Relaxed structures from a DFT study of Co on Ta's site in Ta3N5 (Cmcm)

They can include metastable forms and reference structures, such as a clean host or a free molecule. Learned potentials proposed many of the starting structures, and made any amorphous part.

A periodic cell (CoN50Ta29, net moment 4 μB), relaxed in DD-RSH-CAM with forces of up to 0.21 eV/Å left:
80
Lattice="0 -10.2616 0 0 0 10.2984 -9.6807 -5.1308 0" pbc="T T T"
Ta -3.847 -11.627 0.616
Ta -9.676 -6.463 0.642
Ta -5.825 -6.494 0.617
N -5.782 -12.24 0.748
Ta -7.685 -11.652 0.666
N -3.901 -7.111 0.743
Ta -1.994 -6.515 0.665
N -7.753 -7.098 0.771
N -0.005 -7.056 0.753
N -1.925 -1.965 0.77
N -9.678 -14.854 1.199
N -7.693 -9.774 1.216
N -3.868 -9.779 1.206
N -5.82 -4.646 1.208
N -2.002 -4.64 1.217
N -7.719 -12.66 2.555
Ta -7.749 -8.252 2.566
Ta -3.875 -8.26 2.57
Co -0.008 -8.325 2.557
N -5.809 -7.558 2.569
N -1.964 -7.526 2.553
Ta -5.821 -3.126 2.577
Ta -1.951 -3.122 2.572
N -3.873 -2.426 2.573
N -0.002 -2.449 2.577
N -9.676 -14.918 3.917
N -7.761 -9.777 3.937
N -3.875 -9.786 3.924
N -5.795 -4.655 3.927
N -1.913 -4.647 3.937
N -5.812 -12.256 4.386
N -7.744 -7.082 4.368
N -3.869 -7.128 4.385
N -0.001 -7.135 4.389
N -1.938 -1.96 4.374
Ta -7.778 -11.665 4.478
Ta -3.88 -11.636 4.528
Ta -5.793 -6.506 4.527
Ta -1.9 -6.534 4.476
Ta -9.676 -6.583 4.572
Ta -7.738 -8.929 5.77
Ta -3.878 -8.894 5.756
Ta 0 -8.853 5.823
Ta -5.804 -3.758 5.759
Ta -1.945 -3.792 5.769
N -7.742 -13.416 5.907
N -9.677 -8.28 5.907
N -5.809 -8.291 5.914
N -1.929 -8.291 5.906
N -3.864 -3.159 5.916
N -7.732 -10.752 6.365
N -3.877 -10.746 6.361
N -5.803 -5.613 6.359
N -1.953 -5.622 6.362
N -0.001 -0.477 6.36
N -9.676 -12.95 7.719
N -5.803 -12.948 7.72
Ta -7.722 -12.258 7.735
Ta -3.846 -12.273 7.723
N -7.748 -7.819 7.719
N -3.868 -7.817 7.717
Ta -9.666 -7.136 7.738
Ta -5.809 -7.141 7.719
Ta -1.93 -7.124 7.732
N -1.923 -2.687 7.721
N -7.794 -10.745 9.088
N -3.857 -10.741 9.076
N -9.676 -5.603 9.085
N -5.817 -5.61 9.072
N -1.871 -5.613 9.088
N -7.737 -13.402 9.541
N -9.677 -8.263 9.549
N -5.817 -8.286 9.521
N -1.94 -8.272 9.539
N -3.86 -3.16 9.522
Ta -7.752 -8.898 9.687
Ta -3.878 -8.885 9.663
Ta -0.003 -8.89 9.678
Ta -5.807 -3.76 9.668
Ta -1.931 -3.762 9.689

A periodic cell (CoN50Ta29, charge +1, net moment 3 μB), relaxed in DD-RSH-CAM with forces of up to 0.10 eV/Å left:
80
Lattice="0 -10.2616 0 0 0 10.2984 -9.6807 -5.1308 0" pbc="T T T"
Ta -3.875 -11.64 0.637
Ta -9.675 -6.784 0.591
Ta -5.803 -6.507 0.63
N -5.787 -12.267 0.737
Ta -7.743 -11.679 0.693
N -0.006 -7.152 0.675
N -3.898 -7.139 0.725
Ta -1.947 -6.536 0.678
N -7.724 -7.157 0.78
N -1.949 -2.007 0.778
N -7.757 -9.802 1.216
N -3.869 -9.788 1.238
N -5.82 -4.657 1.239
N -1.938 -4.66 1.211
N -9.63 -15.083 1.315
N -9.608 -14.923 2.54
N -7.635 -12.527 2.602
Ta -7.713 -8.295 2.577
Ta -3.883 -8.233 2.591
N -5.792 -7.561 2.581
N -2.067 -7.358 2.6
Ta -1.981 -3.155 2.579
Ta -5.82 -3.101 2.594
N 0 -2.543 2.551
N -3.886 -2.431 2.583
Co -0.054 -7.827 2.651
N -3.86 -9.771 3.944
N -7.735 -9.805 3.952
N -1.942 -4.664 3.955
N -5.818 -4.644 3.951
N -7.727 -7.11 4.342
N -1.946 -1.966 4.345
N -5.782 -12.252 4.444
Ta -7.727 -11.684 4.517
Ta -3.864 -11.619 4.541
N -3.903 -7.132 4.453
Ta -5.812 -6.492 4.549
Ta -1.96 -6.539 4.522
N -0.007 -7.212 4.587
Ta -9.671 -6.746 4.582
Ta -7.705 -8.935 5.775
Ta -3.894 -8.885 5.775
N -9.675 -8.235 5.841
Ta -5.791 -3.752 5.776
Ta -1.982 -3.793 5.779
N -5.828 -8.294 5.946
N -3.851 -3.16 5.939
N -7.703 -13.415 5.973
Ta -0.002 -8.673 6.045
N -1.974 -8.279 5.978
N -9.676 -5.505 6.098
N -7.704 -10.735 6.402
N -3.862 -10.742 6.374
N -5.81 -5.61 6.375
N -1.994 -5.597 6.403
N -5.757 -12.919 7.747
Ta -3.812 -12.236 7.739
N -7.79 -7.775 7.717
N -3.916 -7.798 7.746
Ta -5.848 -7.114 7.737
N -1.884 -2.641 7.712
Ta -7.608 -12.235 7.766
N 0 -7.788 7.796
Ta -2.055 -7.105 7.762
Ta -9.668 -7.014 7.76
N -7.674 -10.756 9.096
N -3.852 -10.747 9.104
N -5.819 -5.617 9.099
N -2 -5.618 9.091
N -0.001 -0.47 9.134
N -7.729 -13.439 9.535
N -9.678 -8.286 9.491
N -5.825 -8.306 9.516
N -1.948 -8.304 9.531
N -3.856 -3.175 9.522
Ta -7.71 -8.936 9.677
Ta -3.89 -8.892 9.711
Ta -0.001 -8.794 9.686
Ta -5.796 -3.767 9.716
Ta -1.981 -3.798 9.678

A periodic cell (CoN50Ta29, charge +3, net moment 3 μB), relaxed in HSE06 with forces of up to 0.86 eV/Å left:
80
Lattice="0 -10.2616 0 0 0 10.2984 -9.6807 -5.1308 0" pbc="T T T"
Ta -9.672 -6.831 0.504
N -9.678 -12.391 0.634
Ta -7.705 -11.677 0.648
Ta -3.865 -11.629 0.63
Ta -5.798 -6.498 0.627
N -5.79 -12.249 0.732
N -3.884 -7.131 0.727
Ta -1.956 -6.552 0.659
N -7.727 -7.095 0.796
N -1.945 -1.974 0.793
N -7.737 -9.799 1.201
N -3.858 -9.778 1.221
N -1.931 -4.671 1.2
N -5.814 -4.645 1.216
N -0.195 -9.877 2.019
Co -9.66 -12.932 2.573
N -7.675 -12.573 2.572
Ta -7.713 -8.281 2.572
Ta -3.876 -8.238 2.574
N -9.677 -7.635 2.572
N -5.793 -7.555 2.574
N -2.014 -7.417 2.572
Ta -1.972 -3.157 2.571
Ta -5.811 -3.111 2.572
N -3.882 -2.44 2.571
N -0.194 -9.885 3.128
N -7.728 -9.798 3.944
N -3.848 -9.779 3.927
N -1.927 -4.67 3.945
N -5.812 -4.645 3.932
N -5.792 -12.25 4.411
N -7.726 -7.097 4.35
N -3.882 -7.131 4.418
N -1.946 -1.976 4.352
N -9.677 -12.389 4.517
Ta -7.707 -11.676 4.507
Ta -3.866 -11.629 4.519
Ta -1.955 -6.55 4.49
Ta -5.799 -6.497 4.523
Ta -9.674 -6.827 4.636
Ta -7.683 -8.939 5.767
Ta -3.894 -8.896 5.751
Ta -5.777 -3.768 5.755
Ta -1.994 -3.81 5.767
N -9.673 -8.274 5.879
N -5.823 -8.292 5.928
N -3.848 -3.166 5.924
Ta -9.679 -13.819 5.99
N -7.703 -13.425 5.959
N -1.962 -8.297 5.956
N -9.671 -5.541 6.176
N -7.701 -10.746 6.372
N -3.86 -10.745 6.354
N -5.808 -5.613 6.359
N -1.994 -5.617 6.371
N -9.677 -12.868 7.723
N -5.726 -12.909 7.724
Ta -7.557 -12.226 7.726
Ta -3.792 -12.221 7.724
N -7.818 -7.758 7.722
N -3.936 -7.791 7.724
Ta -5.856 -7.096 7.724
Ta -2.099 -7.089 7.723
Ta -9.664 -6.949 7.722
N -1.847 -2.629 7.721
N -7.68 -10.745 9.071
N -3.849 -10.745 9.088
N -5.805 -5.612 9.086
N -1.991 -5.617 9.072
N -9.671 -5.542 9.265
Ta -0.002 -8.688 9.45
N -7.705 -13.425 9.491
N -5.824 -8.291 9.521
N -1.964 -8.299 9.493
N -3.848 -3.165 9.523
N -9.673 -8.276 9.561
Ta -7.683 -8.94 9.676
Ta -3.897 -8.897 9.693
Ta -5.779 -3.768 9.689
Ta -1.996 -3.811 9.676

A periodic cell (CoN50Ta29, charge +3, net moment 1 μB), relaxed in HSE06 with forces of up to 0.84 eV/Å left:
80
Lattice="0 -10.2616 0 0 0 10.2984 -9.6807 -5.1308 0" pbc="T T T"
Ta -9.674 -6.814 0.519
Ta -3.874 -11.635 0.632
Ta -5.795 -6.503 0.626
N -5.804 -12.254 0.745
Ta -7.726 -11.682 0.665
N -0.001 -7.275 0.673
N -3.876 -7.133 0.741
Ta -1.946 -6.551 0.669
N -7.725 -7.096 0.799
N -1.95 -1.967 0.796
N -7.751 -9.799 1.204
N -3.867 -9.782 1.223
N -1.927 -4.667 1.204
N -5.819 -4.65 1.221
N -0.036 -9.82 2.012
N -7.735 -12.601 2.572
Ta -7.716 -8.28 2.571
Ta -3.87 -8.249 2.573
Co -0.005 -7.772 2.573
N -5.786 -7.577 2.572
N -1.95 -7.441 2.573
Ta -1.978 -3.15 2.572
Ta -5.83 -3.118 2.574
N -3.893 -2.453 2.572
N 0 -2.493 2.573
N -0.034 -9.828 3.128
N -7.742 -9.8 3.942
N -3.858 -9.782 3.923
N -5.817 -4.651 3.929
N -1.925 -4.667 3.944
N -7.726 -7.098 4.347
N -1.951 -1.969 4.349
N -5.805 -12.254 4.399
N -3.877 -7.133 4.403
Ta -7.728 -11.682 4.488
Ta -3.874 -11.634 4.518
N -0.001 -7.274 4.472
Ta -5.798 -6.504 4.523
Ta -1.946 -6.55 4.479
Ta -9.676 -6.814 4.625
Ta -3.892 -8.896 5.749
Ta -7.691 -8.941 5.764
Ta -5.787 -3.767 5.752
Ta -1.993 -3.807 5.765
N -9.676 -8.264 5.874
N -5.825 -8.294 5.926
N -3.853 -3.165 5.921
N -7.711 -13.427 5.956
Ta -0.002 -8.695 5.981
N -1.964 -8.297 5.954
N -9.677 -5.536 6.176
N -7.717 -10.749 6.366
N -3.866 -10.746 6.353
N -5.806 -5.614 6.356
N -1.982 -5.617 6.367
N -5.735 -12.907 7.724
Ta -7.567 -12.223 7.726
Ta -3.799 -12.222 7.725
N -7.821 -7.758 7.723
N -3.934 -7.788 7.724
N 0 -7.755 7.723
Ta -5.856 -7.1 7.723
Ta -2.095 -7.086 7.723
Ta -9.667 -6.953 7.72
N -1.852 -2.628 7.723
N -7.703 -10.748 9.078
N -3.855 -10.745 9.092
N -5.804 -5.615 9.087
N -1.978 -5.616 9.076
N -9.677 -5.538 9.264
N -7.711 -13.428 9.492
Ta -0.004 -8.696 9.463
N -5.825 -8.294 9.522
N -1.964 -8.297 9.494
N -3.854 -3.167 9.527
N -9.677 -8.264 9.569
Ta -7.691 -8.94 9.678
Ta -3.894 -8.895 9.694
Ta -5.789 -3.77 9.693
Ta -1.996 -3.808 9.679

A periodic cell (CoN50Ta29, charge -2, net moment 4 μB), relaxed in HSE06 with forces of up to 0.13 eV/Å left:
80
Lattice="0 -10.2616 0 0 0 10.2984 -9.6807 -5.1308 0" pbc="T T T"
Ta -3.865 -11.633 0.613
Ta -9.678 -6.477 0.617
Ta -5.808 -6.502 0.617
N -5.795 -12.249 0.747
Ta -7.765 -11.661 0.659
N -3.888 -7.121 0.74
N 0 -7.078 0.729
Ta -1.907 -6.533 0.662
N -7.745 -7.107 0.764
N -1.935 -1.971 0.767
N -9.679 -14.912 1.213
N -7.745 -9.778 1.219
N -3.875 -9.782 1.216
N -5.81 -4.65 1.215
N -1.942 -4.647 1.218
N -7.699 -12.643 2.57
Co -0.005 -8.32 2.556
Ta -7.759 -8.241 2.574
Ta -3.868 -8.24 2.571
N -5.812 -7.545 2.571
N -1.993 -7.506 2.57
Ta -5.831 -3.107 2.571
Ta -1.946 -3.112 2.573
N -3.871 -2.422 2.572
N -0.002 -2.442 2.574
N -7.739 -9.78 3.928
N -3.872 -9.782 3.928
N 0.001 -9.793 3.943
N -5.807 -4.651 3.93
N -1.94 -4.649 3.93
N -5.795 -12.25 4.396
N -7.745 -7.11 4.381
N -3.889 -7.123 4.402
N -0.001 -7.087 4.393
N -1.937 -1.974 4.379
Ta -7.77 -11.666 4.485
Ta -3.867 -11.631 4.537
Ta -5.811 -6.501 4.532
Ta -1.908 -6.537 4.481
Ta 0 -1.349 4.539
Ta -9.679 -14.022 5.704
Ta -7.749 -8.91 5.756
Ta -3.87 -8.882 5.759
Ta -5.809 -3.753 5.76
Ta -1.931 -3.782 5.757
N -7.74 -13.411 5.903
N -9.677 -8.3 5.924
N -5.809 -8.292 5.922
N -1.932 -8.279 5.904
N -3.864 -3.16 5.92
N -7.74 -10.745 6.362
N -3.865 -10.743 6.367
N -5.814 -5.611 6.366
N -1.942 -5.614 6.363
N 0.001 -0.477 6.377
N -5.803 -12.96 7.721
N -9.674 -12.929 7.726
Ta -7.74 -12.264 7.721
Ta -3.847 -12.278 7.725
N -7.74 -7.813 7.725
N -3.867 -7.832 7.722
Ta -9.666 -7.14 7.726
Ta -5.804 -7.148 7.724
Ta -1.908 -7.133 7.721
N -1.93 -2.679 7.724
N -7.728 -10.743 9.076
N -3.862 -10.741 9.078
N -9.676 -5.605 9.081
N -5.809 -5.611 9.077
N -1.94 -5.612 9.075
N -7.738 -13.41 9.541
N -9.679 -8.299 9.528
N -5.811 -8.291 9.526
N -1.935 -8.278 9.541
N -3.864 -3.161 9.527
Ta -7.753 -8.909 9.686
Ta -3.874 -8.879 9.681
Ta 0 -8.878 9.728
Ta -5.809 -3.751 9.681
Ta -1.932 -3.782 9.686

A periodic cell (CoN50Ta29, charge +3, atomic moments summing to 1 μB), relaxed in r2SCAN with forces of up to 0.38 eV/Å left:
80
Lattice="0 -10.2616 0 0 0 10.2984 -9.6807 -5.1308 0" pbc="T T T"
Ta -9.677 -6.775 0.542
Ta -3.878 -11.626 0.633
Ta -5.792 -6.504 0.63
N -5.81 -12.236 0.743
Ta -7.729 -11.674 0.675
N -0.001 -7.277 0.705
N -3.87 -7.12 0.742
Ta -1.943 -6.546 0.682
N -7.728 -7.074 0.804
N -1.953 -1.944 0.798
N -7.759 -9.793 1.215
N -3.885 -9.778 1.232
N -1.92 -4.663 1.211
N -5.806 -4.65 1.22
N -0.027 -9.867 1.977
N -7.751 -12.639 2.571
Ta -7.717 -8.267 2.572
Ta -3.873 -8.257 2.577
Co -0.008 -7.919 2.574
N -5.784 -7.574 2.577
N -1.938 -7.479 2.574
Ta -5.831 -3.125 2.568
Ta -1.981 -3.139 2.569
N -3.897 -2.45 2.569
N -0.002 -2.486 2.573
N -0.018 -9.841 3.139
N -7.747 -9.793 3.936
N -3.875 -9.781 3.923
N -1.918 -4.66 3.935
N -5.804 -4.643 3.92
N -7.725 -7.073 4.343
N -1.95 -1.945 4.346
N -5.812 -12.241 4.399
N -0.003 -7.283 4.436
N -3.872 -7.115 4.404
Ta -7.731 -11.676 4.476
Ta -3.877 -11.633 4.515
Ta -5.794 -6.491 4.525
Ta -1.946 -6.543 4.469
Ta -9.675 -6.772 4.601
Ta -7.709 -8.934 5.768
Ta -3.894 -8.893 5.759
Ta -5.783 -3.773 5.76
Ta -1.977 -3.804 5.769
N -7.711 -13.437 5.945
N -9.677 -8.254 5.856
N -5.83 -8.295 5.922
N -1.96 -8.304 5.946
N -3.847 -3.172 5.915
Ta 0 -8.698 5.977
N -9.676 -5.529 6.194
N -7.744 -10.751 6.367
N -3.862 -10.743 6.36
N -5.806 -5.616 6.373
N -1.955 -5.62 6.371
N -9.679 -12.871 7.725
N -5.738 -12.912 7.719
Ta -7.583 -12.22 7.725
Ta -3.797 -12.232 7.721
N -7.825 -7.77 7.725
N -3.931 -7.798 7.727
Ta -5.853 -7.111 7.728
Ta -2.076 -7.087 7.726
Ta -9.666 -6.946 7.726
N -1.845 -2.64 7.722
N -7.728 -10.751 9.074
N -3.85 -10.747 9.077
N -5.804 -5.611 9.082
N -1.956 -5.618 9.076
N -9.677 -5.529 9.249
N -7.716 -13.436 9.502
Ta -0.006 -8.697 9.473
N -5.831 -8.301 9.529
N -1.964 -8.306 9.504
N -3.849 -3.17 9.53
N -9.676 -8.26 9.587
Ta -7.71 -8.937 9.675
Ta -3.898 -8.9 9.688
Ta -5.788 -3.763 9.681
Ta -1.979 -3.802 9.674

A periodic cell (CoN50Ta29, charge +3, net moment 1 μB), relaxed in DD-RSH-CAM with forces of up to 0.42 eV/Å left:
80
Lattice="0 -10.2616 0 0 0 10.2984 -9.6807 -5.1308 0" pbc="T T T"
Ta -9.673 -6.788 0.545
Ta -3.873 -11.633 0.631
Ta -5.799 -6.498 0.621
Ta -1.957 -6.535 0.647
N -5.802 -12.253 0.745
Ta -7.723 -11.677 0.66
N -0.008 -7.255 0.662
N -3.879 -7.125 0.747
N -7.725 -7.102 0.8
N -1.948 -1.966 0.796
N -7.751 -9.801 1.202
N -3.873 -9.78 1.22
N -1.942 -4.66 1.2
N -5.818 -4.648 1.221
N -9.644 -15.139 1.982
N -7.721 -12.572 2.574
Ta -7.721 -8.291 2.57
Ta -3.888 -8.253 2.573
Co -0.032 -7.807 2.575
N -5.783 -7.592 2.571
N -1.952 -7.404 2.574
Ta -1.979 -3.155 2.572
Ta -5.821 -3.12 2.575
N -3.897 -2.451 2.573
N -0.002 -2.539 2.572
N -9.636 -15.116 3.132
N -7.74 -9.8 3.944
N -3.863 -9.778 3.925
N -1.94 -4.66 3.949
N -5.817 -4.649 3.933
N -7.727 -7.104 4.343
N -1.95 -1.966 4.349
N -5.803 -12.251 4.401
N -3.88 -7.126 4.397
Ta -7.726 -11.676 4.494
Ta -3.874 -11.63 4.52
N -0.008 -7.256 4.487
Ta -5.803 -6.501 4.528
Ta -1.959 -6.533 4.504
Ta -9.675 -6.783 4.595
Ta -7.702 -8.934 5.765
Ta -3.896 -8.894 5.752
Ta -5.788 -3.758 5.756
Ta -1.983 -3.79 5.769
N -9.675 -8.251 5.88
N -5.825 -8.287 5.929
N -3.853 -3.153 5.925
N -7.715 -13.421 5.952
Ta -0.003 -8.706 5.98
N -1.967 -8.285 5.957
N -9.679 -5.534 6.173
N -7.721 -10.743 6.371
N -3.866 -10.739 6.356
N -5.809 -5.608 6.355
N -1.974 -5.604 6.373
N -5.74 -12.905 7.726
Ta -7.573 -12.213 7.727
Ta -3.803 -12.218 7.726
N -7.815 -7.754 7.723
N -3.934 -7.783 7.724
N 0 -7.768 7.726
Ta -5.855 -7.098 7.722
Ta -2.094 -7.083 7.725
Ta -9.667 -6.967 7.72
N -1.859 -2.62 7.723
N -7.705 -10.742 9.076
N -3.854 -10.738 9.092
N -5.807 -5.61 9.087
N -1.976 -5.605 9.072
N -9.678 -5.538 9.262
N -7.714 -13.424 9.498
Ta -0.003 -8.708 9.47
N -5.826 -8.287 9.519
N -1.965 -8.286 9.494
N -3.855 -3.155 9.523
N -9.678 -8.257 9.558
Ta -7.703 -8.932 9.675
Ta -3.897 -8.891 9.691
Ta -5.789 -3.765 9.691
Ta -1.987 -3.793 9.675

A periodic cell (CoN50Ta29, charge +3, net moment 3 μB), relaxed in DD-RSH-CAM with forces of up to 1.22 eV/Å left:
80
Lattice="0 -10.2616 0 0 0 10.2984 -9.6807 -5.1308 0" pbc="T T T"
Ta -9.676 -6.816 0.515
Ta -3.869 -11.627 0.633
Ta -5.803 -6.495 0.626
N -5.794 -12.249 0.732
Ta -7.708 -11.681 0.654
N -0.004 -7.273 0.664
N -3.887 -7.126 0.729
Ta -1.968 -6.549 0.656
N -7.728 -7.1 0.8
N -1.949 -1.969 0.796
N -7.744 -9.802 1.201
N -3.867 -9.775 1.219
N -1.938 -4.669 1.2
N -5.821 -4.643 1.218
N -9.672 -15.058 2.004
N -7.678 -12.578 2.572
Ta -7.716 -8.286 2.571
Ta -3.882 -8.241 2.572
Co -0.005 -7.87 2.572
N -5.796 -7.561 2.572
N -2.007 -7.424 2.572
Ta -1.977 -3.158 2.572
Ta -5.812 -3.112 2.574
N -0.002 -2.515 2.573
N -3.884 -2.434 2.573
N -9.665 -15.042 3.135
N -7.736 -9.802 3.945
N -3.858 -9.774 3.926
N -1.937 -4.669 3.948
N -5.819 -4.644 3.933
N -7.729 -7.102 4.345
N -5.795 -12.249 4.412
N -3.888 -7.128 4.415
N -1.951 -1.971 4.35
Ta -7.711 -11.681 4.497
Ta -3.87 -11.625 4.518
N -0.005 -7.274 4.48
Ta -5.805 -6.497 4.523
Ta -1.968 -6.548 4.493
Ta -9.678 -6.815 4.629
Ta -7.694 -8.94 5.764
Ta -3.899 -8.895 5.752
Ta -5.784 -3.763 5.756
Ta -1.992 -3.803 5.766
N -9.676 -8.265 5.884
N -5.83 -8.291 5.931
N -3.85 -3.161 5.927
N -7.71 -13.421 5.953
Ta -0.003 -8.689 5.991
N -1.968 -8.289 5.955
N -9.679 -5.532 6.174
N -7.71 -10.746 6.37
N -3.861 -10.741 6.356
N -5.815 -5.609 6.357
N -1.988 -5.613 6.369
N -5.736 -12.901 7.725
Ta -7.567 -12.219 7.726
Ta -3.797 -12.218 7.726
N -7.822 -7.752 7.723
N -3.937 -7.78 7.724
N 0 -7.746 7.724
Ta -5.862 -7.095 7.722
Ta -2.099 -7.085 7.724
Ta -9.668 -6.952 7.722
N -1.853 -2.623 7.723
N -7.695 -10.744 9.074
N -3.851 -10.74 9.09
N -5.813 -5.61 9.086
N -1.987 -5.613 9.074
N -9.678 -5.533 9.266
N -7.71 -13.422 9.495
Ta -0.005 -8.689 9.455
N -5.831 -8.29 9.517
N -1.967 -8.29 9.494
N -3.851 -3.162 9.521
N -9.678 -8.267 9.559
Ta -7.695 -8.938 9.677
Ta -3.901 -8.892 9.691
Ta -5.785 -3.767 9.689
Ta -1.995 -3.804 9.677

A periodic cell (CoN50Ta29, charge +2), relaxed in DD-RSH-CAM with forces of up to 0.50 eV/Å left:
80
Lattice="0 -10.2616 0 0 0 10.2984 -9.6807 -5.1308 0" pbc="T T T"
Ta -9.675 -6.817 0.535
Ta -3.871 -11.643 0.64
N -0.001 -7.205 0.642
Ta -5.798 -6.507 0.634
N -5.792 -12.268 0.745
Ta -7.727 -11.68 0.672
N -3.889 -7.145 0.739
Ta -1.947 -6.549 0.678
N -7.726 -7.124 0.792
N -1.949 -1.994 0.789
N -7.759 -9.801 1.211
N -3.864 -9.79 1.238
N -5.823 -4.656 1.239
N -1.924 -4.668 1.212
N -0.021 -9.953 1.462
N -7.677 -12.521 2.596
N -0.022 -9.572 2.556
Ta -7.714 -8.287 2.581
Ta -3.867 -8.235 2.589
N -5.788 -7.579 2.581
Co 0 -7.552 2.619
N -2.012 -7.368 2.595
Ta -1.98 -3.158 2.583
Ta -5.83 -3.102 2.592
N -3.891 -2.454 2.584
N -0.001 -2.501 2.567
N -3.858 -9.781 3.939
N -5.823 -4.65 3.946
N -7.741 -9.806 3.955
N -1.928 -4.673 3.959
N -7.723 -7.105 4.349
N -5.792 -12.262 4.434
N -3.889 -7.143 4.435
N -1.955 -1.974 4.354
Ta -7.721 -11.686 4.526
Ta -3.868 -11.63 4.536
Ta -1.952 -6.555 4.516
Ta -5.805 -6.501 4.54
N -0.003 -7.255 4.579
Ta -9.676 -6.799 4.615
Ta -7.69 -8.946 5.777
Ta -3.895 -8.9 5.767
Ta -5.787 -3.767 5.771
Ta -1.994 -3.812 5.78
N -9.675 -8.26 5.853
N -5.826 -8.299 5.942
N -3.852 -3.17 5.938
N -7.703 -13.427 5.98
Ta -0.004 -8.69 6.028
N -1.974 -8.296 5.98
N -9.678 -5.531 6.133
N -3.864 -10.752 6.368
N -7.694 -10.747 6.4
N -5.805 -5.62 6.369
N -2.001 -5.615 6.4
N -5.742 -12.921 7.745
Ta -3.805 -12.236 7.739
N -7.803 -7.772 7.721
N -3.929 -7.804 7.745
Ta -5.849 -7.113 7.736
Ta -9.666 -6.99 7.738
N -1.869 -2.639 7.717
Ta -7.581 -12.243 7.756
N -0.001 -7.786 7.783
Ta -2.081 -7.107 7.753
N -7.663 -10.756 9.087
N -3.856 -10.752 9.105
N -5.808 -5.622 9.1
N -2.018 -5.625 9.088
N -9.672 -5.597 9.185
N -7.715 -13.443 9.524
N -9.679 -8.297 9.518
N -5.829 -8.301 9.526
N -1.96 -8.314 9.526
N -3.852 -3.174 9.529
Ta -0.005 -8.749 9.578
Ta -7.702 -8.946 9.678
Ta -3.9 -8.901 9.712
Ta -5.785 -3.776 9.714
Ta -1.988 -3.814 9.68

A periodic cell (CoN50Ta29, charge +2, net moment 2 μB), relaxed in DD-RSH-CAM with forces of up to 0.68 eV/Å left:
80
Lattice="0 -10.2616 0 0 0 10.2984 -9.6807 -5.1308 0" pbc="T T T"
Ta -9.672 -6.789 0.523
Ta -3.867 -11.626 0.629
N -0.001 -7.237 0.606
Ta -5.801 -6.495 0.626
N -5.789 -12.248 0.723
Ta -7.72 -11.679 0.659
N -3.891 -7.131 0.718
Ta -1.947 -6.555 0.676
N -7.733 -7.097 0.803
N -1.946 -1.982 0.796
N -7.746 -9.798 1.2
N -3.871 -9.776 1.221
N -1.926 -4.672 1.201
N -5.816 -4.64 1.217
N -9.673 -15.247 1.998
Co -9.668 -13.068 2.57
N -7.652 -12.533 2.573
Ta -7.724 -8.287 2.576
Ta -3.886 -8.232 2.575
N -5.794 -7.551 2.572
N -2.037 -7.402 2.572
Ta -1.97 -3.16 2.572
Ta -5.814 -3.093 2.575
N -0.001 -2.566 2.583
N -3.887 -2.43 2.571
N -0.039 -9.992 3.153
N -7.737 -9.797 3.946
N -3.868 -9.776 3.926
N -1.937 -4.672 3.945
N -5.819 -4.639 3.932
N -7.731 -7.095 4.343
N -1.951 -1.98 4.349
N -5.79 -12.249 4.421
N -3.892 -7.132 4.425
Ta -7.725 -11.674 4.498
Ta -3.869 -11.625 4.522
N -0.002 -7.229 4.544
Ta -1.945 -6.553 4.476
Ta -5.803 -6.492 4.524
Ta -9.678 -6.783 4.611
Ta -3.904 -8.888 5.749
Ta -7.705 -8.931 5.769
Ta -5.778 -3.758 5.753
Ta -1.983 -3.802 5.761
N -9.678 -8.257 5.88
N -5.836 -8.285 5.932
N -3.844 -3.162 5.928
N -7.703 -13.419 5.966
Ta -0.009 -8.667 5.99
N -1.974 -8.298 5.956
N -9.678 -5.523 6.173
N -7.692 -10.735 6.375
N -3.859 -10.739 6.355
N -5.806 -5.605 6.358
N -2.006 -5.611 6.37
N -5.725 -12.896 7.723
Ta -7.556 -12.219 7.727
Ta -3.791 -12.218 7.725
N -3.942 -7.786 7.725
N -7.819 -7.748 7.718
N -0.005 -7.722 7.727
Ta -5.861 -7.095 7.723
Ta -2.103 -7.072 7.725
Ta -9.668 -6.951 7.707
N -1.853 -2.62 7.721
N -7.679 -10.737 9.07
N -3.851 -10.739 9.089
N -5.809 -5.606 9.086
N -2.011 -5.612 9.073
N -9.677 -5.534 9.262
N -7.703 -13.423 9.484
Ta -0.011 -8.675 9.461
N -9.677 -8.264 9.548
N -5.837 -8.283 9.516
N -1.974 -8.301 9.492
N -3.845 -3.161 9.519
Ta -7.706 -8.938 9.677
Ta -3.907 -8.889 9.694
Ta -5.779 -3.762 9.693
Ta -1.985 -3.805 9.678
